{"compound": "Ga5P2As3(0 1 0)", "space_group": "Cm, #8", "system": "d_slab = 3.9 Å", "method": "revPBE", "electron affinity χ [eV]": 3.38}
{"compound": "Mg6Te5Se", "space_group": "P31m, #157", "method": "MACE-MPA-0 (machine-learned potential)", "formation enthalpy [eV/atom]": -0.96}
{"compound": "CrTiC2", "space_group": "R-3m, #166", "system": "neutral missing Ti atom, 28-atom supercell, referenced to the pure elements", "method": "LDA", "remark": "doubtful: it includes the strain energy of another functional's geometry", "E_f [eV]": 6.07}
{"compound": "NiFeI4", "space_group": "P2_1/m, #11", "system": "ultrathin sheet, 1L nanosheet", "method": "rVV10", "net magnetization [Bohr magnetons per atom]": 1.00}
{"compound": "ZnMnF4", "space_group": "Cmmm, #65", "system": "neutral missing Mn atom, supercell size: 24 atoms", "method": "PBE+U", "cell spin magnetic moment [μ_B]": 13, "largest on-site spin moment [μ_B]": 4.735}
{"compound": "cubic KBH4", "space_group": "F-43m", "system": "(001) surface, 10.0 Å film", "method": "PBEsol+D3(BJ)", "calculated direct gap E_g,dir [eV]": 5.893}
{"compound": "Al2Cu2Pt(0 0 1)", "space_group": "C2/m, #12", "system": "d_slab = 17.8 Å", "method": "r²SCAN", "surface energy [J/m2]": 1.64}
{"compound": "CoNiSi4(11-20)", "space_group": "R-3m, #166", "system": "d_slab = 5.7 Å", "method": "MACE-MPA-0 (machine-learned potential)", "surface energy [J/m2]": 1.40}
{"compound": "rock-salt CdS", "space_group": "Fm-3m", "method": "PBE+SOC", "calculated direct gap E_g,dir [eV]": 1.941, "experimental value": "CdS (wurtzite, P63mc): band gap = 2.5 eV (bulk)"}
{"compound": "TaNb3N4", "space_group": "P-6m2", "system": "(11-20) surface, 7.4 Å film", "method": "r²SCAN", "work function φ [eV]": 3.99}
{"compound": "In2SeS", "space_group": "P63mc", "system": "sheet, 3 layers", "method": "PBE+D3(BJ)", "remark": "doubtful", "VBM depth below vacuum [eV]": 5.99}
{"compound": "Ga4P3As", "space_group": "Amm2, #38", "method": "PET-OMat-S (machine-learned potential)", "formation enthalpy [eV/atom]": -0.39}
{"compound": "Al4As3Sb(0 1 0)", "space_group": "Cm, #8", "system": "d_slab = 6.2 Å", "method": "r²SCAN", "electron affinity χ [eV]": 4.97}
{"compound": "Cs2GeCl6", "space_group": "Fm-3m, #225", "system": "neutral missing Ge atom, 36-atom supercell, referenced to the pure elements", "method": "optB86b-vdW", "remark": "doubtful: it includes the strain energy of another functional's geometry", "E_f [eV]": 6.94}
{"compound": "SnSSe", "space_group": "C2, #5", "system": "As replacing Se (site 2 of 2), substitution level 1/8", "method": "PW91", "cell spin magnetic moment [μ_B]": 0.945, "largest on-site spin moment [μ_B]": 0.183}
{"compound": "WSiC2(11-20)", "space_group": "P3m1, #156", "system": "d_slab = 9.3 Å", "method": "optB86b-vdW", "remark": "doubtful: it includes the strain energy of another functional's geometry", "surface energy [J/m2]": 2.38}
{"compound": "Bi2Ca(1 1 0)", "space_group": "Cmcm, #63", "system": "d_slab = 9.1 Å", "method": "GGA-PBE", "remark": "doubtful: it includes the strain energy of another functional's geometry", "surface energy [J/m2]": 0.50}
{"compound": "CdGeI4", "space_group": "Pm", "system": "sheet, 2 layers", "method": "PBE+D3(BJ)", "VBM depth below vacuum [eV]": 5.85}
{"compound": "MoPtSe3Te", "space_group": "P3m1, #156", "system": "As replacing Te, substitution level 1/4", "method": "rev-vdW-DF2", "cell length a [Å]": 3.474, "lattice constant c [Å]": 12.40, "average distance from the dopant site to its 3 nearest neighbors [Å]": 2.577, "lattice volume change on a per-atom basis [%]": -3.345}
{"compound": "GaAlP2", "space_group": "P-4m2, #115", "method": "GGA-PBE", "cell length a [Å]": 3.896, "lattice constant c [Å]": 5.504}
{"compound": "AlB3P4", "system": "sheet", "method": "GGA-PBEsol", "remark": "doubtful: the cell and its end members may not have kept one structure", "mixing energy relative to isostructural BP and AlP sheets [meV/atom]": 196.4}
{"compound": "B3 AlSb(1 1 0)", "system": "d_slab = 13.1 Å", "method": "optB86b-vdW", "VBM depth below vacuum [eV]": 4.97, "experimental value": "ionisation energy = 5.15 eV (single crystal, (110) face, photoelectric threshold)"}
{"compound": "YGdN2", "space_group": "P4/mmm, #123", "method": "GGA-PBEsol", "cell length a [Å]": 3.457, "lattice constant c [Å]": 4.891, "density [g/cc]": 7.788, "mean nearest-neighbour (NN) spacing [Å]": 2.445, "shortest interatomic distance [Å]": 2.445}
{"compound": "NbTaAl2O8", "space_group": "Cm, #8", "method": "GGA-PBE", "electron effective mass m* [m_0]": 1.55}
{"compound": "WSSe", "space_group": "R3m, #160", "method": "LAK", "calculated band gap E_g [eV]": 1.03, "experimental value": "WSSe (R3m): optical gap = 1.77 eV (film, 1 layer, 295 K, micro-photoluminescence peak)"}
{"compound": "SnPbTe2", "space_group": "P4/mmm, #123", "method": "GGA-PBEsol", "volume [Å3/atom]": 32.3}
{"compound": "ZnSiN2(11-20)", "space_group": "P3m1, #156", "system": "d_slab = 9.2 Å", "method": "PET-MAD-S 1.6 (machine-learned potential)", "surface energy [J/m2]": 1.16}
{"compound": "zinc-blende GaAs", "space_group": "F-43m", "system": "(110) surface, 16.3 Å film", "method": "GGA-PBE", "electron affinity χ [eV]": 4.17, "experimental value": "electron affinity = 4.07 eV (single crystal, (110) face, photoelectric threshold minus gap)"}
{"compound": "V3NbO10", "space_group": "Pm, #6", "method": "GGA-PBEsol", "remark": "doubtful", "hole effective mass m_h* harmonically averaged over directions [m_0]": 3.673}
{"compound": "TiLaO3", "space_group": "I4/mcm, #140", "method": "GGA-PBE", "volume [Å3/atom]": 12.3, "experimental value": "TiLaO3 (Pm-3m): volume = 12.05 Å³/atom (diffraction)"}
{"compound": "In6AsP2Sb3", "space_group": "P31m, #157", "method": "RPBE+D3", "excess enthalpy over a mechanical mixture of P3m1 In2PSb and P3m1 In2AsSb [meV/atom]": -1.176}
{"compound": "rock salt BaS", "method": "PBE+D3(BJ)", "volume [Å3/atom]": 33.0, "experimental value": "volume = 32.58 Å³/atom (diffraction)"}